Crystal & Space group & Case & Method & Remark & Result & experimental value \\
\hline
Nb$_{2}$Pd & #129 & Nb-site Ta (next to 13 Nb and 1 Pd), 1/16 substitution & GGA-PBEsol & - & density of states within about 0.4 eV of the Fermi level 0.825 states/eV per atom & - \\
SrSiO$_{3}$ & #33 & - & optB86b-vdW & doubtful: it includes the strain energy of another functional's geometry & energy of formation -3.13 eV/atom & SrSiO3 (C2/c): formation enthalpy = -1633.9 kJ/mol (298 K) \\
TiS2I2 & - & Hf substituting for Ti in a sheet, 1 in 8 & GGA-PBEsol & - & ionization energy 5.80 eV & - \\
TaCo2Al & Fm-3m & Ni substituting for Al, 1 in 8 & r²SCAN & doubtful & lattice constant a 5.901 Å; mean distance from the doped site to its 8 nearest neighbours 2.599 Å; change in volume per atom -1.019 % & - \\
SrPbHf2O6 & Imm2 & neutral O vacancy (site 1 of 3), 30-atom cell & LDA & - & computed widest gap near the Fermi level 1.784 eV; computed gap between filled and empty levels 0.638 eV & - \\
Fe$_{2}$Ir$_{3}$Zn(101) surface & #123 & 10.4 Å thick film & r²SCAN & doubtful: it includes the strain energy of another functional's geometry & surface energy 2.14 J/m2 & - \\
Pt$_{3}$S$_{4}$Te$_{2}$(110) surface & #12 & 11.3 Å thick film & mBEEF & - & work function 5.28 eV & - \\
NbVSb$_{4}$(010) surface & #8 & 3.6 Å thick film & HSE & - & density of states within about 0.2 eV of the Fermi level 0.314 states/eV per atom; spin polarisation near the Fermi level -19.96 %; largest spin moment on one atom 2.350 μB & - \\
Ba$_{2}$SrCl$_{6}$(110) surface & #71 & 8.2 Å thick film & r²SCAN & - & electron affinity 1.38 eV & - \\
SrAu$_{2}$SiTe$_{3}$Se & #1 & - & GGA-PBEsol & - & volume 29.2 Å³/atom & - \\
biphosphammite (H$_{6}$PNO$_{4}$) & - & P-site Ge, 1/4 substitution & PBEsol+D3(BJ) & doubtful: the cell's symmetry or starting geometry may have kept it from a lower structure & largest spin moment on one atom 0.095 μB & - \\
HfAuIn & #187 & - & optB86b-vdW & doubtful: it includes the strain energy of another functional's geometry & energy of formation -0.30 eV/atom & - \\
HfCoSi & P4/nmm & (100) surface, 9.2 Å film & r²SCAN & - & surface energy 2.63 J/m2 & - \\
ordered Sc$_{2}$S$_{0.5}$Te$_{2.5}$ & #2 & Te-site Se (site 1 of 3), 1/15 substitution & OFR2 & doubtful: it includes the strain energy of another functional's geometry & substitution energy -0.71 eV & - \\
MgB$_{7}$ & #12 & - & r2SCAN+D3(BJ)-ATM & - & computed widest gap near the Fermi level 1.707 eV; computed gap between filled and empty levels 1.707 eV & MgB7 (Imma): band gap = 1.9 eV (single crystal, UV-vis spectroscopy) \\
PdAg$_{4}$Sn(010) surface & #12 & 6.4 Å thick film & HSE & - & density of states within about 0.2 eV of the Fermi level 0.306 states/eV per atom & - \\
1T-VSe$_{2}$ & - & - & r²SCAN & - & density of states within about 0.4 eV of the Fermi level 0.580 states/eV per atom; spin polarisation near the Fermi level 78.13 %; largest spin moment on one atom 1.301 μB & - \\
CaLa$_{2}$Pt$_{2}$(100) surface & #127 & 7.9 Å thick film & GGA-PBEsol & - & surface energy 0.83 J/m2 & - \\
RbCdSbBr5Cl & P1 & - & r²SCAN & - & energy of formation -1.26 eV/atom & - \\
MgZrGa$_{2}$ & #123 & neutral N interstitial, 32-atom cell, μ$_{i}$ = μ$_{i}$(pure element) & LDA & doubtful: it includes the strain energy of another functional's geometry & defect formation energy -1.36 eV & - \\
W$_{3}$CrB$_{4}$(100) surface & #44 & 4.6 Å thick film & SevenNet-0 (machine-learned potential) & - & surface energy 3.13 J/m2 & - \\
Ba2AuN & R3m & - & r2SCAN+D4 & - & mean electron mass 0.45 m_e & - \\
L21 FeCo$_{2}$Ga & - & Ga-site Pt, 1/8 substitution & GGA-PBEsol & - & substitution energy 1.15 eV & - \\
monoclinic Pb4SSeTe2 & Cm, monoclinic & - & PET-OMAD-S (machine-learned potential) & - & shear modulus (Hill average) 22.42 GPa; Young's modulus (Hill average) 57.68 GPa; Poisson's ratio (Hill average) 0.286; longitudinal speed of sound in a polycrystal 3.016 km/s; transverse speed of sound in a polycrystal 1.650 km/s; elastic Debye temperature 176.0 K & - \\
HfPd$_{2}$Ag & #123 & - & r²SCAN & - & lattice constant a 3.415 Å; lattice constant c 5.785 Å; density 12.29 g/cm³; mean distance to the nearest neighbour 2.811 Å; shortest distance between two atoms 2.807 Å & - \\
Zr6N5 & C2/m & C substituting for N (site 1 of 3), 1 in 15 & HSE12s & - & density of states within about 0.4 eV of the Fermi level 0.303 states/eV per atom & - \\
TiCu$_{2}$Ge & #123 & neutral Cu-on-Ti antisite defect, 32-atom host supercell & r²SCAN & - & density of states within about 0.4 eV of the Fermi level 0.519 states/eV per atom & - \\
Au$_{2}$HgO$_{4}$ & #88 & - & r²SCAN & - & volume 13.3 Å³/atom & - \\
Cd3Zn13Au2Se12Te6 & P1 & far pair & N12 & doubtful: it includes the strain energy of another functional's geometry & interaction energy of the pair (negative for attraction) 0.010 eV & - \\
CrAs$_{2}$(010) surface & #36 & 17.0 Å thick film & GGA-PBEsol & - & work function 4.85 eV & - \\
K$_{2}$ThAu$_{2}$Te$_{4}$ & #12 & - & r²SCAN & - & lattice constant a 17.43 Å; lattice constant b 4.581 Å; lattice constant c 8.442 Å & - \\
SnGeSSe3 & P21/m & sheet, 2 layers & HSE06+D3 & - & ionization energy 6.37 eV & - \\